MgAl2SiO6 (R3), temperature: 300, grain: 20 by HSE → lattice thermal conductivity along the most conductive direction at 300 K from the Boltzmann transport equation with HSE06 24.67 W/m·K, orientation-averaged phonon thermal conductivity at 300 K excluding phonon-isotope scattering (BTE with the HSE06 hybrid functional) 22.70 W/m·K, proportion of heat-carrying phonon scattering due to 4-phonon interactions at 300 K (Peierls-Boltzmann equation, HSE06 hybrid functional) 2.3 %, phonon mean free path at 50% cumulative lattice thermal conductivity at 300 K (BTE, HSE06) 57.1 nm, 300 K lattice thermal conductivity (LTC) along a from the Peierls–Boltzmann equation using HSE06 21.43 W/m·K, lattice thermal conductivity along the b axis at 300 K from the Boltzmann transport equation with HSE06 21.43 W/m·K
chromium(II) fluoride (CrF2) (P42/mnm) by r²SCAN → maximum local magnetic moment 3.14 μB, μ0M 1.12 T, lowest energy among non-FM spin configurations, referenced to FM 2 meV per magnetic atom [experiment: CrF2 (P21/c): ordered moment = 3.96 μB (for Cr, 4.2 K)]
inverse perovskite lithium barium fluoride by r²SCAN → modulus of rigidity 49 GPa, modulus of elasticity 122 GPa [experiment: shear modulus = 45.9 GPa (Voigt average of measured elastic constants)]
SnCaN2 (R-3m) by r²SCAN+rVV10 → modulus of rigidity 106 GPa, modulus of elasticity 262 GPa
NiPb4S4 (P-43m) by r²SCAN → V/N 24.7 Å³ per atom
Nb3Ge2 (P4/mbm) by r²SCAN → electron-phonon resistivity at 300 K along the direction of highest conductivity 51.43 μΩ-cm
indium arsenide (InAs) (R3m) by r²SCAN+rVV10 → V/N 28.1 Å³ per atom [experiment: InAs (F-43m): volume = 27.79 Å³/atom (diffraction)]
Fe8K5S10 (I4/m) by r²SCAN → modulus of rigidity 22 GPa, modulus of elasticity 56 GPa
Ga6Ca4O13 (I-43m) by a learned potential, at 300 K with vibrations, on a structure that the potential relaxed and DFT didn't → MLIP atomic volume at 300 K with phonon contributions 15.79 Å³ per atom
In3AsP2 (Imm2) by r²SCAN → bulk modulus K 65 GPa
rocksalt zirconium carbide (Fm-3m) by r²SCAN → line resistivity at 8 nm linewidth and 300 K (square cross-section, r2SCAN) 46.4 μΩ-cm
Pt2FeKO6 (P-31m) by r²SCAN+U → modulus of rigidity 25 GPa, modulus of elasticity 64 GPa